Calculated properties

triclinic C₂₀H₁₄N₄ in P1̄, #2, under 6 GPa | PBEsol+D3(BJ) | theoretical minimum direct band gap 1.824 eV
monoclinic C₁₀H₈I₂N₂Pt in C2/c, #15, under 4 GPa | TM | theoretical minimum direct band gap 1.479 eV
trigonal CaCd₂P₂ in P3̄m1, #164, (0001) in-plane biaxial strain of +2% | GW (G0W0@PBE) | theoretical minimum direct band gap 1.315 eV; vs observed: unstrained CaCd2P2 (P-3m1): band gap 1.58 eV (powder, photoluminescence)
rhombohedral In₃Al₂As₂Sb₃ in R3m, #160 | DFT-HSE06 | theoretical minimum direct band gap 0.329 eV
CdZn4S2Se3 in R3m, +1.2% biaxial strain in the (0001) plane | DFT-HSE06 | theoretical minimum direct band gap 2.320 eV | E_strain 2.189 meV atom⁻¹ | average in-plane stress (tensile positive) 1.488 GPa
GaB3N2As2 in Pmm2 | HSEsol | theoretical minimum direct band gap 0.447 eV
Pb2ScTaO6 in Pmm2, on the lattice of Pb2FeTaO6 | DFT-HSE06 | theoretical minimum direct band gap 3.774 eV
orthorhombic BSc₃N₄ in Imm2, #44 | GAM | theoretical minimum direct band gap 1.877 eV
rhombohedral NaLi₅O₆ in R32, #155 | DFT-HSE06 | theoretical minimum direct band gap 4.403 eV
tetragonal NaCd₂InS₄ in I4̄2m, #121 | DFT-HSE06 | theoretical minimum direct band gap 2.549 eV
Ga6Se5S in P3m1 | N12-SX | theoretical minimum direct band gap 1.974 eV
orthorhombic Pb₂ZnS₂Se in Cmc2₁, #36 | r2SCANh | theoretical minimum direct band gap 2.318 eV
ZnInAlTe4 in I-4 | DFT-PBEsol | theoretical minimum direct band gap 1.105 eV
trigonal MgZnMo₂N₄ in P3̄m1, #164, -3.6% strain applied along the [0001] axis | DFT-HSE06 | theoretical minimum direct band gap 2.382 eV
BiSbOSe2 in Cmc21, on the lattice of BiSbOS2 | DFT-r2SCAN | theoretical minimum direct band gap 1.085 eV
M'-LuTaO₄, (010) in-plane biaxial strain of +0.75% | DFT-HSE06 | theoretical minimum direct band gap 5.985 eV | median ħω of optical transitions 10.53 eV